Computed values

r2SCAN+rVV10 gives RbScIn2Br6 [R-3] a volume of 35.6 Å³ per atom. r2SCAN predicts that Nb2FeRh9 [P4/mmm] has a volume of 14.2 Å³ per atom. r2SCAN gives Tl5SbO5 [Cmc21] a volume of 20.4 Å³ per atom. As measured, it has a volume of 19.52 Å³/atom (diffraction). r2SCAN+U gives K2Ni(H2P2O7)2·2H2O [P-1] a volume of 11.4 Å³ per atom. Experiment gives K2Ni(H2P2O7)2·2H2O (P-1) a volume of 11.48 Å³/atom (293 K, diffraction). r2SCAN gives PtAu14In [Amm2] a volume of 17.6 Å³ per atom. r2SCAN gives ScRhP [P-62m] a volume of 15.1 Å³ per atom. r2SCAN predicts that ZrNb3B4 [Pmm2] has a volume of 11.9 Å³ per atom. r2SCAN gives La(SO4)Br [C2/m] a volume of 17.3 Å³ per atom. r2SCAN+rVV10 predicts that Y4BiAs2Te [P2/m] has a volume of 27.1 Å³ per atom. r2SCAN predicts that La3Rh9GeB2 [P-3m1] has a volume of 16.6 Å³ per atom. r2SCAN gives NbV4Ga [Cmmm] a volume of 14.6 Å³ per atom. r2SCAN+rVV10 predicts that Y8GeSb5 [I-4] has a volume of 27.2 Å³ per atom. r2SCAN gives Pd2BiTe [Pbcm] a volume of 22.2 Å³ per atom. r2SCAN+U gives NaAc3Mn2O9 [P-3m1] a volume of 12.4 Å³ per atom. r2SCAN gives Cs3CuF6 [C2/m] a volume of 20.4 Å³ per atom. r2SCAN gives VPt2Zn [I4/mmm] a volume of 14.4 Å³ per atom. r2SCAN gives Sc3CuO [Cmcm] a volume of 16.1 Å³ per atom. r2SCAN+rVV10 predicts that Ag2CdSnS4 [Pm] has a volume of 24.4 Å³ per atom. r2SCAN gives Y3Mg3Pd2Cu [P-62m] a volume of 21.5 Å³ per atom. r2SCAN predicts that Hf2Ni2Ag [P4/mbm] has a volume of 16.1 Å³ per atom. r2SCAN+rVV10 predicts that Y3AlSe6 [Cmc21] has a volume of 25.8 Å³ per atom. r2SCAN predicts that NiZnGe [F-43m] has a volume of 14.6 Å³ per atom. r2SCAN+U gives BiCoF6 [P-1] a volume of 14.7 Å³ per atom. r2SCAN gives Ni5SiSb [P4/mmm] a volume of 12.6 Å³ per atom. r2SCAN gives LaRu2B2 [I4/mmm] a volume of 16.1 Å³ per atom. r2SCAN gives MoMnP [Pnma] a volume of 12.7 Å³ per atom. r2SCAN+rVV10 predicts that NdYBr3 [C2/m] has a volume of 30.9 Å³ per atom. r2SCAN gives Ba2PtTiO6 [Fm-3m] a volume of 12.9 Å³ per atom. r2SCAN+rVV10 gives RbBaNbS4 [P21/m] a volume of 30.7 Å³ per atom. r2SCAN+rVV10 predicts that Ba2MnTiSe6 [P-3m1] has a volume of 25.4 Å³ per atom. r2SCAN predicts that V3GeC [Cmcm] has a volume of 11.9 Å³ per atom. r2SCAN+rVV10 gives Au2GeS3 [Cmc21] a volume of 23.0 Å³ per atom.